Simulation summary

Al6NP5 (space group C222) | SevenNet-0 (machine-learned potential) | formation energy -0.67 eV/atom
WTiC (space group P3m1) | GGA-PBEsol | lowest optical phonon at the zone centre (negative if imaginary) 186.0 cm⁻¹
Al2NP (space group P-4m2) | GGA-PBEsol | bulk modulus 125 GPa
rhombohedral TiBaO3 | GGA-PBEsol | volume 12.9 Å³/atom [experimental value: volume 12.83 Å³/atom (diffraction)]
EuPdIn4 (space group Cmcm) | PBE+U | lattice constant a 4.651 Å | lattice constant b 17.34 Å | lattice constant c 7.460 Å [experimental value: a = 4.548 Å (X-ray diffraction, on the paper's own axes)]
Ag4BN2Cl (space group P4/mmm) | DFT-LDA (remark: doubtful: the gap is so narrow that the bands may be crossed or inverted) | calculated band gap 0.14 eV
B3AlP3Sb (space group Amm2) | PET-MAD-S 1.6 (machine-learned potential) | shear modulus (Hill average) 77.57 GPa | Young's modulus (Hill average) 191.0 GPa | Poisson's ratio (Hill average) 0.231 | Vickers hardness (empirical estimate) 11.71 GPa | longitudinal speed of sound in a polycrystal 7.690 km/s | transverse speed of sound in a polycrystal 4.547 km/s
MgSnS2 (space group P4mm) | optB86b-vdW | hole mass (harmonic mean over directions) 0.736 m_e
InSb3S6 (space group R3m), +4.5% shear strain between [11-20] and [1-100] | PBE+D3(BJ) | hole mass (harmonic mean over directions) 0.754 m_e | energy relative to the unstrained cell 4.042 meV/atom | shear stress 1.219 GPa
Hf3ZrO8 (space group P-42m), -2.25% biaxial strain in the (001) plane | HSE06@PBE (remark: doubtful: the step to a band edge, which was taken from another method's bands, may not hold here) | calculated band gap 6.46 eV
ZrSiTe (space group P4/nmm) | PBE+D3(BJ) | bulk modulus 88 GPa [experimental value: bulk modulus 40.9 GPa (single crystal, high-pressure single-crystal X-ray diffraction)]
NbTa2Ge3Si3 (space group C2), uniaxial strain ∥ [100]: +0.5% | PET-OMat-S (machine-learned potential) | volume 15.6 Å³/atom
Sc2LaS4I (space group P4/mmm) | PET-OMAD-S (machine-learned potential) | shear modulus (Hill average) 12.71 GPa | Young's modulus (Hill average) 35.12 GPa | elastic constant C11 78.19 GPa | elastic constant C12 53.86 GPa | elastic constant C13 31.82 GPa | elastic constant C33 64.26 GPa
Al2Ga (space group I4/mmm), under an applied pressure of 7.5 GPa | GGA-PBE | density of states within about 0.2 eV of the Fermi level 0.373 states/eV per atom
cassiterite (SnO2) | AM05 | volume 12.5 Å³/atom [experimental value: volume 11.92 Å³/atom (diffraction)]
InGa2Sb3 (space group Cmc21) | SevenNet-l3i5 (machine-learned potential) | elastic Debye temperature 180.3 K
alpha-GeTe (space group R3m) | PET-MAD-S 1.6 (machine-learned potential) | elastic constant C44 31.60 GPa | Poisson's ratio (Hill average) 0.189 | longitudinal speed of sound in a polycrystal 3.260 km/s | transverse speed of sound in a polycrystal 2.018 km/s | elastic Debye temperature 218.6 K [experimental value: Poisson's ratio 0.25 (rhombohedral, ceramic, 300 K, derived from ultrasonic sound velocities), longitudinal speed of sound 2.98 km/s (polycrystal, 300 K, resonant ultrasound), transverse speed of sound 1.8 km/s (polycrystal, resonant ultrasound spectroscopy), Debye temperature 166 K (calorimetric, from liquid-helium-range heat capacity)]
AlGaPSb (space group Pmm2) | revPBE | electron effective mass 0.16 m_e
WSSe (space group Cm) | PBE+D3(BJ) | lattice constant a 12.68 Å | lattice constant b 3.220 Å | lattice constant c 5.572 Å | density 8.723 g/cm³ | mean distance to the nearest neighbour 2.447 Å | β of the conventional cell 99.17 °
SnSi5 (space group Imm2), under an applied pressure of 1 GPa | MACE-MPA-0 (machine-learned potential) | volume 22.5 Å³/atom
InAu3Pd (space group P3m1) | r²SCAN | lattice constant a 4.492 Å | lattice constant c 5.659 Å | density 13.64 g/cm³ | mean distance to the nearest neighbour 2.700 Å
HfZrO4 (space group Pmmn), +2% biaxial strain in the (001) plane | GGA-PBEsol | longest distance from Zr to its first shell of neighbours 2.091 Å | strain normal to the (001) plane -0.754 %
langasite-type Sr3Al3Si2TaO14, cell parameters taken from Sr3Ga3Si2TaO14 | SevenNet-l3i5+D3(BJ) (machine-learned potential) | bulk modulus 88 GPa
MoNbSe4 (space group P-6m2) | optB88-vdW | volume 22.3 Å³/atom
Pb5S2Se2Te (space group I4mm), I4mm ordering, 40% unlike pairs | GGA-PBE | calculated band gap 0.65 eV
TaAlBa2O6 (space group Fm-3m), initialized in the C2/m phase | MACE-MPA-0 (machine-learned potential) | shear modulus (Hill average) 93.41 GPa | Young's modulus (Hill average) 234.6 GPa | elastic constant C11 240.8 GPa | elastic constant C12 119.7 GPa | elastic constant C44 125.0 GPa | energy relative to the Fm-3m structure 0.00 meV/atom
Ni2MnFe2 (space group I4mm) | GGA-PBEsol (remark: doubtful) | calculated band gap 0.00 eV
α-VSO5 (space group P4/n), no spin | PBE+U (remark: doubtful: it includes the strain energy of another functional's geometry) | energy relative to the ferromagnetic start 1236 meV per V atom
InP (space group P63/mmc) | PBE+D3(BJ) | bulk modulus 80 GPa [experimental value: InP (F-43m): bulk modulus 72.7 GPa]
AlNiCo2 (space group I4/mmm) | GGA-PBEsol | volume 10.9 Å³/atom
BaSrTi2O6 (space group P4/mmm), +1.2% biaxial strain in the (100) plane | GGA-PBE | electron effective mass 0.61 m_e
Ni5PtFe4 (space group P2/m) | EAM (force field) | lowest optical phonon at the zone centre (negative if imaginary) 62.66 cm⁻¹